MACE-MPA-0+D3(BJ) (machine-learned potential) gives hexagonal cadmium(II) telluride (uniaxial strain ε = -0.5% along [0001]) an average volume per atom of 35.1 Å^3/atom. Experiment gives unstrained CdTe (F-43m) a volume of 34.01 Å³/atom (diffraction).
GFN1-xTB (tight binding) gives 24R-carborundum an average volume per atom of 11.3 Å^3/atom. In the lab, it shows a volume of 10.37 Å³/atom (24-layer polytype, diffraction).